DFT results

ordered BeSe0.75S0.25 (space group Pmn21)
functional: r2SCAN
magnetic moment: 0.0 μB per atom

GaSb2 (space group R3m)
functional: r2SCAN+rVV10
formation energy from the elements: -0.1 eV atom⁻¹

Ca16AuTi15O48 (space group P-1)
functional: r2SCANh
calculated bandgap energy: 1.6 eV

Ba2AuBi (space group Fm-3m)
functional: r2SCAN+rVV10
G-modulus: 17 GPa
modulus of elasticity: 45 GPa

Li2SnO3 (space group Fddd)
functional: G0W0 with spin-orbit coupling
calculated bandgap energy: 6.1 eV

ordered In0.625Ga0.25Al0.125As (space group I-4m2), (100) face
functional: r2SCAN
surface energy per unit area: 0.6 J/m^2

Pb15InTe16 (space group Im-3m)
functional: revTPSS
density: 8.01 g cm⁻³
total density of states (TDOS) at EF: 0.18 per eV per atom

BaThRu2Si2 (space group Pmma)
functional: r2SCAN
magnetic moment: 0.0 μB per atom

CoNiPt2 (space group P4/mmm), (102) surface
functional: r2SCAN
H2O adsorption energy ΔE_ads in the molecular state from r2SCAN: -0.64 eV

Ca17CuMo6O35F (space group P1)
functional: r2SCAN
volume: 14 Å³/atom

Mg2Nb5Ir5Zn3Sb2 (space group Imm2), (010) face
functional: r2SCAN
surface energy per unit area: 1.8 J/m^2

LiCa2AlAs2Se (space group P2/m)
functional: r2SCAN
G-modulus: 40 GPa
modulus of elasticity: 96 GPa

GdScO3 (space group Pnma), neutral Sc vacancy
functional: r2SCAN
M_tot(with vacancy) − M_tot(pristine): 1 μB

Ta2Mo2O11 (space group C2/m), (100) face
functional: band alignment in G0W0 (on r2SCAN's bands)
quasiparticle ionisation energy (IE) from G_0W_0: 9.20 eV
electron affinity χ of the lowest-energy surface from G_0W_0: 6.16 eV

Sc4Ir3Cd2 (space group I4/mmm)
functional: r2SCAN
compression modulus: 111 GPa

Hf3Zr2Si4 (space group P41212)
functional: r2SCAN
volume: 18 Å³/atom

Co2RuO6 (space group R-3)
functional: r2SCAN+rVV10
calculated bandgap energy: 0.4 eV

ordered Mg0.5Cd0.5Te (space group I-42d), (110) face
functional: r2SCAN+rVV10
surface energy per unit area: 0.4 J/m^2

Zn4PSeSBr (space group I-4), (102) face
functional: r2SCAN
surface energy per unit area: 0.5 J/m^2

rhombohedral Tm2(CN2)3
functional: a calculation of effective masses (r2SCAN on HSE06's structure, without spin-orbit coupling)
electron density-of-states effective mass: 5.41 m₀
hole density-of-states effective mass: 10.14 m₀
direction-averaged hole mass: 2.68 m₀
smallest vertical gap to the next band up among states near the conduction band edge: 0.00 eV
effective electron mass mn* in the direction of lowest mass: 1.16 m₀
electron effective mass in the heaviest direction: 2.58 m₀

SrCrO4 (space group Ia-3d)
functional: HSE06
calculated bandgap energy: 4.1 eV
expt.: SrCrO4 (monazite-type, P21/c): band gap 2.45 eV (optical absorption)

PdSeO3 (space group P21/m), (001) face
functional: r2SCAN+rVV10
surface energy per unit area: 0.2 J/m^2

PbCu4Au3O12 (space group P2)
functional: r2SCAN
volume: 12 Å³/atom

GdCu18In9Ga8O36 (space group P-3m1)
functional: r2SCAN
calculated bandgap energy: 0.8 eV